DFT results

Within PET-OMAD-S (machine-learned potential), AlBAs2 [R3m, No. 160] is found to have an atomic volume of 18.2 Å³ per atom.

CrMoN2 [P-3m1] was studied in r²SCAN, where its atomic volume equals 9.0 Å³ per atom.

Within CHGNet 0.3.0 (machine-learned potential), RuNi [R-3m, No. 166] is found to have an atomic volume of 12.6 Å³ per atom.

KNa2AuO [P4/mmm, No. 123] was studied in MACE-MPA-0 (machine-learned potential), where its atomic volume equals 23.4 Å³ per atom.

Within PET-OMAD-S+D3(BJ) (machine-learned potential), ordered In0.5Al0.5P0.5As0.5 [Cm, No. 8] is found to have an atomic volume of 23.4 Å³ per atom.

NbTi3Si4 [Pmmm, No. 47] was studied in PET-OMat-S (machine-learned potential), where its atomic volume equals 15.1 Å³ per atom.

Experiment gives MgSiO3 (Pbca) a volume of 10.42 Å³/atom (diffraction). Within PBEsol, high-temperature clinoenstatite (magnesium metasilicate) [C2/c, No. 15] is found to have an atomic volume of 10.8 Å³ per atom.

Within r²SCAN, In3P2As [I-4m2, No. 119] is found to have an atomic volume of 26.6 Å³ per atom.

As measured, MgIn (P4/mmm) has a volume of 23.03 Å³/atom (diffraction). Within LDA, CuAu-type MgIn is found to have an atomic volume of 22.4 Å³ per atom.

InGaAlP3 [P3m1, No. 156] was studied in PBE, where its atomic volume equals 22.6 Å³ per atom.

Experiment gives CsPbCl3 (Pm-3m) a volume of 35.22 Å³/atom (diffraction). Within PBEsol, cubic cesium lead chloride is found to have an atomic volume of 35.3 Å³ per atom.

Experimentally, Te (P3121) has a volume of 33.77 Å³/atom (diffraction). trigonal tellurium was studied in CHGNet 0.3.0 (machine-learned potential) (remark: doubtful: it relaxed to a cell whose proportions differ from the given one's by over 8%), where its atomic volume equals 38.3 Å³ per atom.